Computed values

Q: What does PBEsol give for Ta4Cr3WN8 (space group P-6m2, no. 187)?
A: The mean atomic volume is 9.7 Å3/atom.

Task: estimate the PBEsol result for Co2NiSi6 (space group P-3m1, no. 164).
Answer: mean atomic volume 12.6 Å3/atom

Q: What does EAM (force field) give for TaMo5 (space group P4/mmm, no. 123)?
A: The mean atomic volume is 15.9 Å3/atom.

Experimentally, Cr3Si (Pm-3n) has a volume of 11.81 Å³/atom (diffraction).
Task: estimate the r²SCAN result for trichromium silicide (Cr3Si) (space group Pm-3n, no. 223).
Answer: mean atomic volume 11.2 Å3/atom

Task: estimate the PBEsol result for GdCo3Ni2 (space group P6/mmm).
Answer: mean atomic volume 13.2 Å3/atom

Q: What does MACE-MPA-0 (machine-learned potential) give for Ba2SnTiO6 (space group P4/mmm, no. 123)?
A: The mean atomic volume is 13.8 Å3/atom.

Q: What does PET-OMat-S+D3(BJ) (machine-learned potential) give for In2AlGaS6 (space group R3, no. 146)?
A: The mean atomic volume is 19.7 Å3/atom.

Task: estimate the PBE result for Ba4ZrSnHf2O12 (space group I4/mmm, no. 139).
Answer: mean atomic volume 14.9 Å3/atom

Q: What does PET-OMat-S+D3(BJ) (machine-learned potential) give for Sc3GaAlN5 (space group I4mm)?
A: The mean atomic volume is 10.5 Å3/atom.

Task: estimate the PET-OMAD-S (machine-learned potential) result for B3P2Sb (space group P3m1).
Answer: mean atomic volume 13.5 Å3/atom

As measured, MgGeO3 (C2/c) has a volume of 10.88 Å³/atom (293 K, diffraction).
Q: What does MACE-MPA-0+D3(BJ) (machine-learned potential) give for magnesium metagermanate (MgGeO3) (space group C2/m, no. 12)?
A: The mean atomic volume is 10.2 Å3/atom.

Q: What does PBE+D3(BJ) give for NbW3Se3STe4 (space group Pm)?
A: The mean atomic volume is 22.0 Å3/atom.

Q: What does RPBE give for cesium scandium double molybdate (CsScMo2O8) (space group P-3m1, no. 164)?
A: The mean atomic volume is 22.2 Å3/atom.

Q: What does SevenNet-0 (machine-learned potential) give for LaAg2 (space group Imma)?
A: The mean atomic volume is 24.9 Å3/atom.

Q: What does WC give for SnWO5 (space group Pm, no. 6)?
A: The mean atomic volume is 13.5 Å3/atom.

Task: estimate the PBEsol result for SnHf2SiO8 (space group P-1, no. 2).
Answer: mean atomic volume 11.2 Å3/atom

In the lab, Zn2SiO4 (R-3) shows a volume of 12.42 Å³/atom (diffraction).
Q: What does PBEsol give for zinc orthosilicate phase II?
A: The mean atomic volume is 11.4 Å3/atom.

Task: estimate the PBEsol result for BeCd4Se2Te3 (space group Cm).
Answer: mean atomic volume 28.8 Å3/atom

Q: What does PET-OMat-S+D3(BJ) (machine-learned potential) give for indium oxide bromide (InOBr) (space group Pmmn, no. 59)?
A: The mean atomic volume is 21.7 Å3/atom.

Task: estimate the PBE result for ordered Na0.25Li0.75C (space group Pmm2, no. 25).
Answer: mean atomic volume 13.5 Å3/atom

Q: What does PBEsol give for NiRu (space group P4/mmm, no. 123)?
A: The mean atomic volume is 11.9 Å3/atom.

When SrH2 (Pnma) is measured, the volume is 14.93 Å³/atom (293 K, diffraction).
Q: What does PBE+D4 give for strontium dihydride (SrH2) (space group Fm-3m, no. 225)?
A: The mean atomic volume is 16.3 Å3/atom.

Task: estimate the LDA result for SnSiS2Te2 (space group Pm, no. 6).
Answer: mean atomic volume 24.1 Å3/atom

Task: estimate the r²SCAN result for Rb2Al2As2O7 (space group Imm2, no. 44).
Answer: mean atomic volume 17.9 Å3/atom